Simulation summary

GeSi2O6 (C222), +3% uniaxial strain along [001]
functional: rigid-ion Morse (force field)
elastic strain energy: 3.779 meV/atom
σ (uniaxial, tension positive): 2.834 GPa

Ti3VO8 (Immm), -1% uniaxial strain along [010]
functional: DFT (PBE)
largest single-site spin moment (m_max): 0.881 μB
elastic strain energy: 1.383 meV/atom
σ (uniaxial, tension positive): -3.900 GPa

AlGaCO (R3m), at 10 GPa
functional: DFT (PBE)
lowest q = 0 optical phonon frequency ν_opt (minus sign if imaginary): 145.0 cm⁻¹

lonsdaleite (C)
functional: DFT (PBE)
mean atomic volume: 5.7 Å³ per atom
expt.: volume 5.56 Å³/atom (diffraction)